barium beryllium nitride (BaBe2N2) (I4/mcm) by PBEsol → bulk modulus B_0 105 GPa
KLi2AsS4 (I-42m) by PET-MAD-S 1.6 (machine-learned potential) → bulk modulus B_0 30 GPa
Ca2SnSb2 (Immm) by PBEsol → bulk modulus B_0 46 GPa
BaBe2P2 (I4/mmm) by MACE-MPA-0 (machine-learned potential) → bulk modulus B_0 68 GPa
calcium tin selenide (Ca3SnSe4) (Pm-3m) by BEEF-vdW → bulk modulus B_0 44 GPa
AuIn5S4Se4 (P-42m) by PBEsol → bulk modulus B_0 31 GPa
palladium silicide (PdSi2) (Fm-3m) by PET-OMAD-S (machine-learned potential) → bulk modulus B_0 134 GPa
barium titanium vanadium oxide (BaTiV2O8) (P-3m1) by PBEsol → bulk modulus B_0 76 GPa
BaCa3P4As4 (Cm) by MACE-MPA-0 (machine-learned potential) → bulk modulus B_0 45 GPa
zirconium tantalum aluminum carbide (ZrTa5Al3C3) (Cm) by PET-MAD-S 1.6 (machine-learned potential) → bulk modulus B_0 151 GPa
TaAuCuZn (F-43m) by HSE06 → bulk modulus B_0 170 GPa
barium cadmium oxide (BaCdO2) (P3_121) by CAM-B3LYP → bulk modulus B_0 78 GPa
FrCsAgGaCl6 (F-43m) by PBEsol → bulk modulus B_0 34 GPa
Al4P3As (P-4m2) by GFN1-xTB (tight binding) → bulk modulus B_0 70 GPa
Nb6WAl (Cmmm) by PET-MAD-S 1.6 (machine-learned potential) → bulk modulus B_0 143 GPa
Be5Se2Te3 (I-4m2) by PET-OMAD-S (machine-learned potential) → bulk modulus B_0 65 GPa
PbTa2O6 (C2/m) by HSE06 → bulk modulus B_0 102 GPa
Ba2HfTiRh2Sb4 (C222) by PBEsol → bulk modulus B_0 63 GPa
Ba-Y-Al compound BaY3Al8 (P3m1) by PET-OMat-S (machine-learned potential) → bulk modulus B_0 65 GPa
Mg-Y-Sc compound Mg2Y3Sc (P4/mmm) by PET-OMAD-S (machine-learned potential) → bulk modulus B_0 41 GPa
Ti3N4 (C2/m) by MACE-MPA-0 (machine-learned potential) → bulk modulus B_0 206 GPa; vs observed: Ti3N4 (I-43d): bulk modulus = 290 GPa (X-ray P-V equation of state in a diamond anvil cell)
titanium zinc antimonide (Ti6ZnSb2) (P-62m) by PET-OMAD-S (machine-learned potential) → bulk modulus B_0 116 GPa
Zn5SSe3Te (R3m) by PBEsol → bulk modulus B_0 63 GPa
Hf-Ti-Mo-Zn compound HfTiMoZn (P4mm) by PBEsol → bulk modulus B_0 138 GPa
Ta-W-Mo-Ru compound TaWMoRu (F-43m) by PET-OMAD-S (machine-learned potential) → bulk modulus B_0 268 GPa
yttrium gallium fluoride (YGaF6) (R-3) by PET-MAD-S 1.6 (machine-learned potential) → bulk modulus B_0 15 GPa
Zr-Cu-In compound ZrCu2In (Fm-3m) by PET-OMAD-S (machine-learned potential) → bulk modulus B_0 120 GPa
gold copper bromide (AuCuBr6) (R-3) by PBEsol → bulk modulus B_0 21 GPa
K3Ta2BiO9 (P-3m1) by HISS → bulk modulus B_0 200 GPa
K2Na2Cu4Te3Se (Cm) by PBEsol → bulk modulus B_0 36 GPa
LiFe2IO6 (R3) by SevenNet-0 (machine-learned potential) → bulk modulus B_0 62 GPa
barium strontium gallium germanide (BaSrGaGe) (Amm2) by HSE06 → bulk modulus B_0 30 GPa